Formula & Symmetry & Case & Method & Result & observed \\
\hline
WOCl$_4$ & I4 & - & r²SCAN+U+rVV10 & V/N 23 Å^3/atom & volume 23.94 Å³/atom (diffraction) \\
barium tin sulfide (BaSn$_2$S$_2$) & P-3m1 & (10-12) surface plane & r²SCAN+rVV10 & E$_{vac}$ − E$_{VBM}$ 4.2 eV & - \\
Cu$_3$SiO$_4$ & I-42m & - & r²SCAN+U & spin-spiral wavelength λ 10 Å; spin-spiral turn angle between the closest neighbors that turn, measured from collinear alignment 23 °; spin-spiral rotation angle per unit length 357 ° per nm & - \\
cobalt silver antimonide (Co$_3$Ag$_3$Sb$_4$) & Pm & - & r²SCAN+rVV10 & V/N 18 Å^3/atom & - \\
Tl$_2$NiGeO$_5$ & P1 & - & r²SCAN+U & density 8.00 g/cm3; energy relative to competing phases 61 meV atom⁻¹; density of states at the Fermi level 0.08 per eV per atom & - \\
ScMoN2 & R-3m & - & r2SCAN & V/N 10 Å^3/atom & - \\
platinum gallium silicide (PtGaSi$_2$) & Cmcm & - & r2SCAN & formation energy -0.4 eV atom⁻¹ & - \\
lithium cobalt chromium oxide (Li$_3$Co$_2$CrO$_6$) & P-3m1 & - & r²SCAN+U & density 4.84 g/cm3; energy relative to competing phases 5 meV atom⁻¹ & - \\
GaGe$_2$Bi (001) surface & I-42d & - & r²SCAN+rVV10 & E$_{surf}$ 0.7 J/m² & - \\
magnesium tin molybdenum selenide (Mg$_2$SnMoSe$_6$) & P1 & - & r²SCAN+rVV10 & formation energy -0.9 eV atom⁻¹ & - \\
copper iridium oxide (CuIrO$_2$) & Cm & NSP calculation & r2SCAN & formation energy -0.6 eV atom⁻¹ & - \\
scandium nitride (Sc$_3$N) & P6$_3$22 & (10-10) surface plane & r2SCAN & E$_{surf}$ 1.4 J/m² & - \\
K2NiN2H2 & C2/m & - & r²SCAN+rVV10 & maximum on-site magnetic moment 1.16 μB; μ_0M_s 0.00 T; energy gain of the FM state over the most stable alternative spin configuration -10 meV per magnetic atom & - \\
tin tantalum oxide (SnTaO$_4$) & I-42m & - & r²SCAN+rVV10 & V/N 14 Å^3/atom & - \\
La$_2$BeGeSiB & P6$_3$mc & - & PBEsol & formation energy -0.6 eV atom⁻¹ & - \\
cesium manganese bromide (CsMnBr$_3$) & P6$_3$/mmc & - & r²SCAN+U+rVV10 & density 4.42 g/cm3; energy relative to competing phases -32 meV atom⁻¹ & density 4.3 g/cm³ (CsNiCl3 type, 298 K, pycnometry) \\